Calculated properties

At the DFT-PBEsol level, AlH₃ in R-3c shows a θ_D from the mean sound velocity of 893.9 K. At the GW (G₀W₀@PBE) level, diamond (C) (at a pressure of 10 GPa) shows a calculated band gap of 5.6 eV. Experiment gives C (diamond, Fd-3m) at ambient pressure a band gap of 5.5 eV (298 K). At the PET-MAD-S 1.6 (machine-learned potential) level, TiTaNb₂ in Fm-3m shows a lowest zone-centre optic mode frequency (negative when imaginary) of 127.2 cm⁻¹. At the DFT-PBEsol level, AuCu3-type YPt₃ (ε_biax = +1% in the (001) plane) shows a cell volume per atom of 17 A^3/atom. Experiment gives unstrained YPt3 (Pm-3m) a volume of 16.93 Å³/atom (diffraction). According to revPBE, TiNbCu2 in Pmmm has a near-Fermi-level density of states (DOS, window half-width ≈ 0.2 eV) of 0.993 states/eV per atom and a mean Fermi velocity ⟨v_F⟩ of 3.694 10⁵ m/s. According to DFT (LDA), LiAlSi in F-43m (-2% biaxial strain in the (110) plane) has a calculated band gap of 0.0 eV. At the DFT-PBEsol level, HfMoC in P3m1 (remark: without LO-TO splitting) shows a highest optical phonon frequency at Γ of 632 cm⁻¹. According to DFT-PBEsol, Ta3VC2 in P3m1 has a K_0 of 259 GPa. At the revPBE level, WNb in Pm-3m (remark: doubtful) shows a mean Fermi velocity ⟨v_F⟩ of 7.474 10⁵ m/s. At the PET-OMAD-S (machine-learned potential) level, rock-salt TiC in Fm-3m shows a formation energy from the elements of -0.9 eV per atom. Experiment gives it a formation enthalpy of -184.5 kJ/mol (298.15 K). At the DFT-PBEsol level, CuAu-ordered Ga₀.₅Al₀.₅N (ε_biax = -0.5% in the (001) plane) (remark: doubtful) shows a strain perpendicular to the (001) plane of 0.555 %. According to DFT-PBEsol, Hf₃BPb in Pm-3m has a lowest zone-centre optic mode frequency (negative when imaginary) of 97.13 cm⁻¹.